Calculated properties

compound; space group; functional; remark; magnetization M [μB/atom]; experiment
FeSr2H6; Fm-3m, No. 225; r²SCAN+rVV10; -; 0.00; -
InLuRb2F6; R3, No. 146; r²SCAN+rVV10; -; 0.00; -
Li2MnF6; P321; r²SCAN+U; the magnetic order is undecided; 0.33; -
vanadium antimonate; Pna2_1, No. 33; r²SCAN+rVV10; -; 0.00; -
Zr2BiN; P63/mmc; r²SCAN+rVV10; -; 0.00; -
AcNaS2; P3m1, No. 156; r2SCAN meta-GGA; -; 0.00; -
Pb2CdWO6; R3; r2SCAN meta-GGA; -; 0.00; -
AuPd3Sc; Cmmm, No. 65; DFT (PBEsol); -; 0.00; -
V2ReAl2Si4; C222; r2SCAN meta-GGA; -; 0.00; -
NpLi4O5; I4/m, No. 87; r2SCAN meta-GGA; -; 0.00; -
Y5Si3; P6_3/mcm, No. 193; r²SCAN+rVV10; -; 0.00; -
TlSbS2; R-3m; optB86b-vdW; -; 0.00; -
Mo5Ge3; I4/mcm, No. 140; DFT (PBE); -; 0.00; -
Sr3SiO; Pnma; HSE06 hybrid DFT; -; 0.00; -
RuMnAs; P4/nmm, No. 129; r2SCAN meta-GGA; -; 0.00; RuMnAs (P-62m): net moment = 1.32 μB/atom (from the saturation magnetisation)
SnSiF6; P1; DFT (PBEsol); -; 0.00; -
Zr2CO; R-3m, No. 166; r2SCAN meta-GGA; -; 0.00; -
AcLaI2; P-3m1, No. 164; r2SCAN meta-GGA; -; 0.00; -
HF4N; P2_1, No. 4; rev-vdW-DF2; -; 0.00; -
spinel MgLu2Se4; -; r²SCAN+rVV10; -; 0.00; -
LuAgS2; I4_1md, No. 109; r2SCAN meta-GGA; -; 0.00; -
Cu2TmLiO4; P-1, No. 2; r2SCAN meta-GGA; 4f moments left out; 0.00; -
SnCuLi; F-43m, No. 216; r2SCAN meta-GGA; -; 0.00; -
RbClF; I4/mmm, No. 139; r²SCAN+rVV10; -; 0.00; -
Al4HfC4; P-3m1, No. 164; r2SCAN meta-GGA; -; 0.00; -
Al2Be2Cu2Co3; I4mm, No. 107; r2SCAN meta-GGA; -; 0.00; -
SnInCuSe4; I-4, No. 82; r²SCAN+rVV10; -; 0.00; -
Pt2CaLi2; I4/mmm, No. 139; r2SCAN meta-GGA; -; 0.00; -
BaSiN2; Cmce, No. 64; r²SCAN+rVV10; -; 0.00; -
ZnIBr; P3m1, No. 156; r²SCAN+rVV10; -; 0.00; -
Sn2I; P-3m1, No. 164; r²SCAN+rVV10; -; 0.00; -
MoWSe4; P-6m2, No. 187; HSE06+D3; -; 0.00; -